Simulation summary

SbP<sub>5</sub> in #8, (001) in-plane biaxial strain of -4.5% | rev-vdW-DF2 | mean atomic volume: 18.9 Å3/atom
Rb<sub>3</sub>CsAg<sub>2</sub>Bi<sub>2</sub> in #6 | rMS-RPBEl | mean atomic volume: 44.6 Å3/atom
MgZnO<sub>2</sub> in #141 | r2SCAN | mean atomic volume: 9.5 Å3/atom
NbPt4S4Se6 in P3m1 | r2SCAN+D3(BJ) | mean atomic volume: 20.6 Å3/atom
Cu<sub>2</sub>MgCl<sub>4</sub> in #39, under 1 GPa pressure | PET-MAD-S 1.6 (machine-learned potential) | mean atomic volume: 21.4 Å3/atom
ScCdIn<sub>2</sub> in #123 | optPBE-vdW | mean atomic volume: 22.8 Å3/atom
B2 TiRu in Pm-3m, -1.5% uniaxial strain along [111] | SCAN | mean atomic volume: 14.1 Å3/atom; vs lab value: unstrained TiRu (Pm-3m): volume 14.47 Å³/atom (diffraction)
Ti5NbAl2C4 in P3m1 | PET-OMAD-S (machine-learned potential) | mean atomic volume: 12.5 Å3/atom
Cu4BeZnGe2Se6Te2 in Pm, +0.8% biaxial strain in the (001) plane | PBEsol | mean atomic volume: 22.2 Å3/atom
tungsten trisulfide in #221, uniaxial strain ε = +1% along [111] | TM (remark: doubtful: the k-mesh, or the interpolation on it, may be too coarse) | mean atomic volume: 25.4 Å3/atom
Li<sub>2</sub>Sn<sub>3</sub>SiTe<sub>6</sub> in #12 | PET-OMAD-S (machine-learned potential) | mean atomic volume: 26.4 Å3/atom
CsRbMgCrH<sub>6</sub> in #156, non-spin-polarized | r2SCAN+rVV10 | mean atomic volume: 16.4 Å3/atom